BiNbO4 (P2/m), on the lattice of BiVO4; DFT (PBEsol); mean nearest-neighbor separation: 2.001 angstrom; ⟨d⟩ from the Nb site to its 6 NNs: 1.975 angstrom
ZrSiC2 (P63mc); DFT (PBEsol); direction-averaged hole mass m_h (harmonic mean): 0.701 m_0
tetragonal KO₆ScTi₂ (I4̄2m, #121); DFT (PBEsol); volumetric mass density: 4.202 g/cm^3; mean nearest-neighbor separation: 2.040 angstrom; a-axis length: 5.287 angstrom; lattice parameter c: 7.796 angstrom; ⟨d⟩ from the Sc site to its 12 NNs: 2.686 angstrom
hexagonal Gd₂RhSi₃ (P6₃/mmc, #194); PBE+U; a-axis length: 8.213 angstrom; lattice parameter c: 8.068 angstrom [measured: a = 8.112, c = 7.976 Å]
trigonal BInN₂ (P3m1, #156); r2SCAN meta-GGA; electron effective mass: 0.20 m_0
tetragonal RbFeF₄ (rubidium tetrafluoroferrate(III)) (P4/mmm, #123), (001)-plane biaxial strain: +3%; PBEsol+U; highest spin magnetic moment among all atomic sites: 4.385 Bohr magnetons
tetragonal Cl₆Pb₂Sr (I4/mmm, #139); PET-OMAD-S (machine-learned potential); lowest zone-centre optic mode frequency (negative when imaginary): -125.9 cm-1
6H-barium titanate, ε_[11̄00] = -2%, uniaxial; DFT (PBE); lowest zone-centre optic mode frequency (negative when imaginary): -157.9 cm-1